In₂TeSe (P1), neutral vacancy on the Te sublattice (VTe) (site 2 of 4), 32-atom simulation cell, with respect to the elemental phases by PBE+D3(BJ) → defect formation energy 1.42 eV
GaAl₅Sb₆ (Pm), Sn replacing Al (SnAl) (site 2 of 5), 1/10 substitution by GGA-PBEsol → lattice constant a 7.615 Å, lattice constant b 4.393 Å, lattice constant c 10.71 Å, mean distance from the doped site to its 4 nearest neighbours 2.852 Å, change in volume per atom 2.226 %
Rb₂AgSb (Cmcm) by GGA-PBEsol → lattice constant a 10.91 Å, lattice constant b 8.328 Å, lattice constant c 6.444 Å
LuLaTe₆ (Amm2) by PBE+D3(BJ) (remark: doubtful) → density of states within about 0.2 eV of the Fermi level 0.252 states/eV per atom
chalcopyrite BeSnAs₂ (I4̄2d), (110) facet, 11.9 Å thick layer by GGA-PBEsol → surface energy 0.85 J/m2
NaSbSSe (R3m) by HSE → theoretical widest gap near the Fermi level 1.543 eV, theoretical gap between filled and empty levels 1.543 eV
PbGeC₂ (P3m1), neutral vacancy on the Pb sublattice (VPb) (site 1 of 2), 32-atom simulation cell, with respect to the elemental phases by RPBE (remark: doubtful: it includes the strain energy of another functional's geometry) → defect formation energy 3.27 eV
MgScGaO₄ (R3m) by HSE → theoretical widest gap near the Fermi level 5.169 eV, theoretical gap between filled and empty levels 5.169 eV
ZrTiN2 (R-3m), neutral N vacancy, 28-atom cell by LDA → density of states within about 0.4 eV of the Fermi level 0.416 states/eV per atom
rhombohedral WS₂, two-dimensional crystal, 2 layers thick by PBE+D3(BJ) → mean distance to the nearest neighbour 2.409 Å, height between the outermost atoms 9.219 Å, mean spacing of the layers 6.066 Å
ScInN₂ (C2/m) by r²SCAN → volume 12.0 Å³/atom
BaZnAsF (P4/nmm), (100) facet, 8.4 Å thick layer by PET-MAD-S 1.6 (machine-learned potential) → surface energy 0.67 J/m2
rock-salt ScN (Fm-3m), S substituting for N, 1 in 16 by GGA-PBEsol → substitution energy 1.07 eV
Al₂ScGaO₆ (Cm) by GGA-PBE → energy of formation -2.77 eV/atom
Zn₃S₂Se (Imm2) by HSE06@PBE → theoretical band gap 3.13 eV
SnS2, neutral S-on-Sn antisite in a sheet, 36-atom cell by HSE → electron affinity 4.97 eV
BN (Fmm2) by optB88-vdW (remark: doubtful: it includes the strain energy of another functional's geometry) → energy of formation -1.57 eV/atom; vs measured: BN (phase not stated): formation enthalpy -60.7 kcal/mol (powder, 298 K, combustion calorimetry)
Li₈Se₃S (Pm3̄m) by GGA-PBE → hole mass (harmonic mean over directions) 0.617 m_e, shear modulus (Hill average) 27.67 GPa, Young's modulus (Hill average) 65.80 GPa, highest zone-centre vibration of the computed cell 468.9 cm⁻¹, energy of mixing from Li2Se and Li2S in the Fm-3m structure 4.840 meV/atom, Poisson's ratio (Hill average) 0.189
Ag₃Ir (Pm3̄m) by LAK → density of states within about 0.4 eV of the Fermi level 0.741 states/eV per atom, energy of mixing from Ir and Ag in the Fm-3m structure 422.2 meV/atom
SnGeSeTe (P2₁/m), two-dimensional crystal, 4 layers thick by HSE06@PBE → theoretical band gap 1.01 eV
TiSi₂ (Immm) by r²SCAN → density of states at the Fermi level 0.411 states/eV per atom, mean Fermi velocity 6.786 10⁵ m/s
TiSiO₄ (Pmc2₁) by r²SCAN (remark: doubtful) → lattice constant c 5.122 Å
hcp Ag by PET-OMat-S (machine-learned potential) → volume 17.9 Å³/atom; vs measured: volume 17.81 Å³/atom (diffraction)
NiFe (P4mm) by EAM (force field) → volume 11.3 Å³/atom; vs measured: NiFe (P4/mmm): volume 11.49 Å³/atom (diffraction)